First-principles data

We ran r²SCAN on Pd1 Si1 Sr1 (P2_13, #198) and found that its E_form is -0.81 eV per atom. We ran r²SCAN on Ba1 N1 Na3 Sr1 (P3m1, #156) and found that its smallest principal value of the phonon-limited resistivity tensor at 300 K is 6.86 micro-ohm cm, its maximum-to-minimum directional resistivity ratio is 22.37, its phonon-limited resistivity at 77 K from the Ziman formula (r2SCAN) is 1.99 micro-ohm cm, its phonon-limited (1/ρ)(dρ/dT) at T = 300 K from r2SCAN is 0.352 % per K, its Drude relaxation time at 300 K (r2SCAN) is 31.6 fs and its unscreened plasma frequency ω_p from the r²SCAN functional is 3.92 eV. When K2PdF4 (potassium tetrafluoropalladate(II)) (C2/m, #12) is calculated with r²SCAN, the E_form is -2.39 eV per atom. We ran r2SCAN+rVV10 on orthorhombic stannous chloride (Pnma, #62) and found that its average volume per atom is 28.9 Å3/atom. In the lab, it shows a volume of 26.49 Å³/atom (diffraction). We ran r²SCAN on As1 Fe1 Mn1 (P-62m, #189) and found that its maximum magnetic moment on an individual atom is 3.74 Bohr magnetons, its J_s is 0.00 T, its magnitude of the spin polarization at the Fermi level is 0.0 % and its min(E_non-FM) − E_FM is -5 meV per magnetic atom. Experiment gives As1 Fe1 Mn1 (P4/nmm) an ordered moment of 3.6 μB (for Mn, neutron diffraction). When B4 Nb1 Ti1 (Pmmm, #47) is calculated with r²SCAN, the E_form is -0.95 eV per atom. We ran r²SCAN on SrCaN (P-3m1) and found that its average volume per atom is 26.8 Å3/atom. We ran r²SCAN on Be2 Ca1 N2 (I4/mcm, #140) and found that its largest principal effective mass of holes is 7.95 m0, its energy separation to the next band at the valence band maximum is 0.49 eV, its smallest vertical energy difference between the electron band and the next band near the CB edge is 1.91 eV, its closest approach in energy of the top valence band to the next lower band around the VBM is 0.24 eV, its splitting between the spin-up and spin-down conduction band minima is 0.00 eV and its abs(E_v↑ − E_v↓) is 0.00 eV. We ran linear response in PBEsol on Nb5 W1 (P4/mmm, #123) and found that its electron-phonon coupling constant λ is 0.92. We ran r2SCAN, of the electrons alone on Br2 Cs1 I1 Sn1 (Pmc2_1, #26) and found that its birefringence δ is 0.746 and its optical refractive index is 2.500. When scheelite-type barium molybdate (I4_1/a, #88) is calculated with r²SCAN, the D_calc is 4.91 g/cm^3, the E_hull (compound itself excluded from the hull) is -116 meV atom⁻¹ and the energy of cohesion is 5.93 eV per atom. In the lab, it shows a density of 4.975 g/cm³ (scheelite). When KTeSe (C2/c) is calculated with HSE, the calculated smallest direct gap is 1.26 eV.